According to DFT-PBEsol, Rb2TaNbO6 in P4/mmm, #123 (on the lattice of K2TaNbO6) has a mean distance to the nearest neighbour of 2.157 Å and a mean distance from the Rb site to its 12 nearest neighbours of 2.820 Å.

According to DFT (LDA), KGeAsI2 in P-6m2, #187 (at 1.5 GPa) has a density of states within about 0.2 eV of the Fermi level of 1.126 states/eV per atom.

At the DFT (LDA) level, HgZnSSe in R3m, #160 shows a volume of 22 Å³/atom.

At the DFT-PBE level, V10BSi6 in P-31m, #162 shows a lattice constant a of 7.148 Å and a lattice constant c of 4.858 Å.

According to MACE-MPA-0 (machine-learned potential), YLuSi2O7 in C2 (remark: without LO-TO splitting) has a highest zone-center phonon of 1039 cm-1.

At the DFT-PBE level, HfSnS2Se2 in P3m1 shows a theoretical band gap of 0.6 eV.

At the DFT-PBE level, In3GaO6 in R3, #146 (-1% biaxial strain in the (0001) plane) shows an energy relative to the unstrained cell of 2.704 meV/atom and a mean in-plane stress, positive in tension of -3.300 GPa.

According to DFT-PBEsol, cubic barium zirconate (+2.4% uniaxial strain along [111]) (remark: without LO-TO splitting) has a highest zone-center phonon of 498 cm-1. Experimentally, unstrained BaZrO3 (cubic perovskite, Pm-3m) has a highest zone-centre phonon of 520 cm⁻¹ (ceramic, IR spectroscopy).

At the DFT-PBE level, Ta6NbMn6C8 in P6/m, #175 shows a formation energy of 0.0 eV/atom.

At the DFT-PBEsol level, Li4TeSeO8 in Amm2, #38 (-3% biaxial strain in the (001) plane) shows a volume of 11 Å³/atom.

At the DFT (LDA) level, PTaBr8 in P2/m, #10 (remark: doubtful: the gap is so narrow that the bands may be inverted) shows an electron effective mass of 0.42 m_e.

At the HSE06@PBE level, c-sodium thioantimonate (+2.25% shear strain between [001] and [110]) shows a theoretical smallest direct gap of 2.976 eV.

At the DFT-r2SCAN level, PtCu in R-3m (on the lattice of PtAu) shows a mean distance to the nearest neighbour of 2.831 Å and a mean distance from the Cu site to its 12 nearest neighbours of 2.848 Å.

According to DFT-PBE, GaFeO3 in R-3 (remark: doubtful) has a theoretical band gap of 0.9 eV. As measured, GaFeO3 (Pna21) has a band gap of 2.7 eV (approximate value, photocatalyst powder).

At the DFT-PBEsol level, LaYV2O8 in I-4m2, #119 shows a volume of 14 Å³/atom.

At the DFT-PBEsol level, ScTaB2 in Pmn2_1, #31 (-0.75% uniaxial strain along [010]) shows a longest distance from Ta to its first shell of neighbours of 2.623 Å and a mean transverse strain of 0.153 %.